First-principles data

formula	symmetry	system	theory	remark	result	observed
MoSn2	P6_222	(0001) surface, film thickness 12.3 Å	LDA	-	calculated band gap 0.00 eV	-
Hf2Si4TiV	Pm	Mo at the vanadium position, 1 in every 4 substituted	PET-OMat-S (machine-learned potential)	-	ΔE_sub 0.13 eV	-
S5SeSn2Ta	-	neutral Sn vacancy in a sheet, vs. pure elements, 36 atoms/cell	PBE	doubtful: it includes the strain energy of another functional's geometry	energy of formation 2.47 eV	-
ordered W0.5Mo0.5N	Pnnm	(1 0 0) surface, film thickness 4.9 Å	PBE+rVV10L	-	WF 4.73 eV	-
CdSnTe2	R-3m	(11-20) surface, film thickness 8.6 Å	PBE	-	WF 4.29 eV	-
geikielite (MgO3Ti)	R-3	(0001) surface, film thickness 18.7 Å	PBE	-	surface energy per unit area 1.76 J m-2	-
ordered Cd0.5Hg0.25Zn0.25S	P3m1	-	LDA	-	K0 71 GPa	-
NaCl-type CsF	-	-	PBEsol	-	atomic volume 26.4 Å³ per atom	volume 27.11 Å³/atom (diffraction)